GGA-PBEsol gives the (11-20) BaPtSb surface [#187] (9.1 Å thick film) an electronic density of states near the Fermi level (within about 0.2 eV) of 0.823 states/eV per atom.

r²SCAN predicts that antifluorite beryllium carbide has a lattice parameter a of 4.328 Å. Experiment gives it a = 4.35 Å (CaF2 type).

GGA-PBEsol gives the (110) CoAgAl2 surface [#99] (4.5 Å thick film) a net magnetic moment μ of 0.00 μB per atom.

SCAN predicts that the (11-20) GaBP2 surface [#156] (5.2 Å thick film) has an IP of 5.55 eV.

GGA-PBEsol predicts that a neutral B vacancy (site 2 of 4) in InAlB4N6 [Cm] (36-atom cell) has a total spin moment per cell of 0.996 μ_B and a largest on-site spin moment of 0.235 μ_B.

GGA-PBE gives In substituting for Cr in Rb2KCrF6 [Fm-3m] (1 in 4) a lattice parameter a of 9.062 Å, a doped-site bond distance d_avg, averaged over the 6 nearest neighbours of 2.087 Å and a volumetric strain based on volume per atom of 3.166 %.

r²SCAN predicts that FeCoNi4B6 [Cm] has a net magnetic moment μ of 0.11 μB per atom.

rev-vdW-DF2 gives the (100) tetragonal STO surface [#140] (8.2 Å thick film) an IP of 6.38 eV. Measurements on SrTiO3 (cubic perovskite, Pm-3m) find an ionisation energy of 7.5 eV ((001) face, photoelectron spectroscopy).

GGA-PBE predicts that Pt5Al3 [#55] has an electronic density of states near the Fermi level (within about 0.4 eV) of 0.276 states/eV per atom.

GGA-PBEsol gives the (001) surface of Ru2Sb2TeS [P21] (12.0 Å film) (remark: doubtful: it includes the strain energy of another functional's geometry) a surface energy per unit area of 1.73 J/m2.

r²SCAN predicts that Ti3CrN4 [#12] has an electronic density of states near the Fermi level (within about 0.2 eV) of 0.433 states/eV per atom, a spin polarization P close to the Fermi level of 0.08 % and a largest on-site spin moment of 1.981 μ_B.

r²SCAN gives neutral antisite silicon on the carbon sublattice (Si_C) (site 1 of 2) in Si6Sn3GeC2 [#143] (36-atom supercell, elemental reference states) a ΔE_f of 0.23 eV.

PET-MAD-S 1.6 (machine-learned potential) predicts that a neutral B interstitial in ScZr2C3 [I4/mmm] (30-atom cell, from the pure elements) has a ΔE_f of -0.44 eV.

GGA-PBE predicts that the neutral tin self-interstitial (Sn_i) in Sn2Si4CGe5 [#1] (24-site supercell) has a calculated ε(lowest unoccupied) − ε(highest occupied) of 0.079 eV.

HSE06@PBE predicts that the (10-10) surface of wurtzite GaN [P63mc] (5.6 Å film) has a calculated band gap of 2.90 eV. Experimentally, bulk GaN (2H, P63mc) has a band gap of 3.4 eV.

GGA-PBE gives magnesium metagermanate (MgGeO3) [#12] a frequency of the lowest Γ-point optical mode (negative values denote imaginary frequencies) of 115.2 1/cm.